First-principles data

tetragonal Fe2In2CSe (P4mm, No. 99) (-1.6% biaxial strain in the (001) plane) was studied in PBEsol, where its cell volume per atom equals 17 A^3/atom.
hexagonal VTl2CS (P-6m2, No. 187) (no spin) was studied in PW91, where its cell volume per atom equals 20 A^3/atom.
Within AM05, 2H-SiC (P63mc) (started as wurtzite) is found to have a cell volume per atom of 10 A^3/atom. Measurements on it find a volume of 10.34 Å³/atom (diffraction).
Within MACE-MPA-0 (machine-learned potential), rhombohedral GeSb2Se2Te2 (R-3m, No. 166) (at 1 GPa) is found to have a cell volume per atom of 27 A^3/atom.
Within MACE-MPA-0 (machine-learned potential), rhombohedral HgSnSTe (R3m, No. 160) is found to have a cell volume per atom of 35 A^3/atom.
trigonal tantalum tin platinum sulfide TaSnPtS6 (P3m1, No. 156) (at 3 GPa) was studied in vdW-DF-cx, where its cell volume per atom equals 19 A^3/atom.
sphalerite-type CdTe was studied in PBE, where its cell volume per atom equals 36 A^3/atom. In experiments on CdTe (F-43m), the volume is 34.01 Å³/atom (diffraction).
Within MACE-MPA-0 (machine-learned potential), hexagonal yttrium titanium oxide Y3TiO6 (P-62m, No. 189) (+2.25% biaxial strain in the (0001) plane) is found to have a cell volume per atom of 18 A^3/atom.
Within PBEsol, rutile SnO2 (P42/mnm) (+1.2% biaxial strain in the (110) plane) is found to have a cell volume per atom of 12 A^3/atom. As measured, unstrained SnO2 (P42/mnm) has a volume of 11.91 Å³/atom (diffraction).
TaRuO4 (P21/c) (+2.4% uniaxial strain along [001]) was studied in PBEsol, where its cell volume per atom equals 10 A^3/atom.
Within PBEsol, orthorhombic chromium iron germanide Cr3Fe3Ge2 (Amm2, No. 38) is found to have a cell volume per atom of 12 A^3/atom.
Within SevenNet-l3i5 (machine-learned potential), InScZnO4 (R3m) (-2% uniaxial strain along [11-20]) is found to have a cell volume per atom of 13 A^3/atom.
Within rSCAN, cubic GaP is found to have a cell volume per atom of 21 A^3/atom. Experimentally, it has a volume of 20.24 Å³/atom (diffraction).
hexagonal Au2In intermetallic (P63/mmc, No. 194) was studied in r2SCAN, where its cell volume per atom equals 19 A^3/atom.
Within PBEsol, orthorhombic HfK4CO6 (Imm2, No. 44) is found to have a cell volume per atom of 17 A^3/atom.
trigonal W2S3Se (P3m1, No. 156) was studied in PET-OMAD-S+D3(BJ) (machine-learned potential), where its cell volume per atom equals 17 A^3/atom.
MoSSe (P-6m2) (P-6m2 order with 5% unlike pairs) was studied in PET-OMAD-S+D3(BJ) (machine-learned potential), where its cell volume per atom equals 17 A^3/atom.
Within PBEsol, tetragonal RuCu2Al6 intermetallic (I4/mmm, No. 139) (+1.5% biaxial strain in the (001) plane) is found to have a cell volume per atom of 16 A^3/atom.
Within r2SCAN, PdAuAgBi (R-3m) (at 10 GPa) is found to have a cell volume per atom of 18 A^3/atom.
Ti3Nb3C4 (P3m1) was studied in LDA, where its cell volume per atom equals 12 A^3/atom.
Within r2SCAN, ZrAgZnC2 (I-4m2) is found to have a cell volume per atom of 19 A^3/atom.
Within r²SCAN+rVV10, hexagonal V2SiN2S2 (P-6m2, No. 187) (-1.6% biaxial strain in the (0001) plane) is found to have a cell volume per atom of 11 A^3/atom.
Within PBEsol, CsCl-type AgCl is found to have a cell volume per atom of 18 A^3/atom. Experimentally, AgCl (Fm-3m) has a volume of 21.33 Å³/atom (diffraction).
hexagonal magnesium indium oxide Mg2In2O5 (P63/mmc, No. 194) (+1% biaxial strain in the (11-20) plane) was studied in r2SCAN, where its cell volume per atom equals 13 A^3/atom.
Within LDA, monoclinic sodium calcium tin oxide Na2CaSnO4 (C2/m, No. 12) is found to have a cell volume per atom of 12 A^3/atom.
trigonal Be3HgS3Se (P3m1, No. 156) was studied in MACE-MPA-0 (machine-learned potential), where its cell volume per atom equals 18 A^3/atom.
Within PBE, trigonal indium gallium aluminum nitride InGaAlN3 (P3m1, No. 156) (-1.5% biaxial strain in the (0001) plane) is found to have a cell volume per atom of 12 A^3/atom.
trigonal strontium indium aluminum arsenide SrInAl2As (P3m1, No. 156) was studied in MACE-MPA-0 (machine-learned potential), where its cell volume per atom equals 26 A^3/atom.
TiW6 (Fmmm) (-1.2% biaxial strain in the (001) plane) was studied in PET-OMAD-S (machine-learned potential), where its cell volume per atom equals 16 A^3/atom.
Within PBEsol, CrMoO6 (P4212) is found to have a cell volume per atom of 14 A^3/atom.
β-Si3N4 (P63/m, No. 176) was studied in RPBE, where its cell volume per atom equals 11 A^3/atom. When Si3N4 (P63/m) is measured, the volume is 10.39 Å³/atom (200 K, diffraction).
YSc6InN8 (Cmmm) was studied in PBE, where its cell volume per atom equals 12 A^3/atom.